Calculated properties

Formula  Space group  System  Functional  Remark  Result  measured
Ni3S2  R32  +1.2% biaxial strain in the (11-20) plane  PET-MAD-S 1.6 (machine-learned potential)  -  volume per atom 13 Å^3/atom  unstrained Ni3S2 (R32): volume 13.60 Å³/atom (diffraction)
NbCl5  Cmcm  -  r2SCAN+D3(BJ)-ATM  -  volume per atom 26 Å^3/atom  NbCl5 (C2/m): volume 26.79 Å³/atom (diffraction)
ordered Ga0.5In0.25Al0.25P  P3m1, trigonal  P3m1 ordering, 10% unlike pairs  GFN1-xTB (tight binding)  -  volume per atom 23 Å^3/atom  -
WCr3O8  Cmmm  -1.6% biaxial strain in the (001) plane  DFT-PBEsol  -  net magnetization 0.7 μB per atom  -
C2K2Pt  P-3m1, trigonal  -  DFT-PBE  without LO-TO splitting  ω_max(Γ) 1782 cm-1  highest zone-centre phonon 1840 cm⁻¹ (powder, Raman)
As2MgSi  Pna2_1, orthorhombic  -  PBE+D3(BJ)  -  enthalpy of formation -0.3 eV per atom  -
SrMg2  I4/mmm  -  DFT-r2SCAN  -  computed band gap Eg 0.0 eV  -
NaScHf2O6  Pmm2  at 1.5 GPa  DFT-PBEsol  -  electron effective mass m* 0.78 m_e  -
AgCuIn  P3m1  -  SevenNet-l3i5 (machine-learned potential)  -  enthalpy of formation 0.1 eV per atom  -
rutile-type O2W  -  -  vdW-DF  -  volume per atom 12 Å^3/atom  O2W (P21/c): volume 11.09 Å³/atom (diffraction)
AsSn4  I4/mmm, tetragonal  fixed Bi4As cell  LAK  -  DOS within ~0.2 eV of EF 0.518 states/eV per atom  -
Ni  Fm-3m, cubic  -  DFT-PBE  -  volume per atom 11 Å^3/atom  volume 10.94 Å³/atom (diffraction)
CoCu4  R-3m, rhombohedral  -  AM05  -  net magnetization 0.3 μB per atom  -
BaCl2  Fm-3m  on the lattice of SrCl2  DFT-PBEsol  -  B0 59 GPa  unstrained BaCl2 (Pnma): bulk modulus 47.2 GPa
Hg2TeS  P4/mmm  -  DFT-PBE  -  DOS within ~0.2 eV of EF 0.516 states/eV per atom; Fermi-surface average of vF 6.217 10⁵ m/s  -
Al2NbTi  P3m1, trigonal  -  DFT-PBEsol  -  DOS within ~0.4 eV of EF 0.860 states/eV per atom  -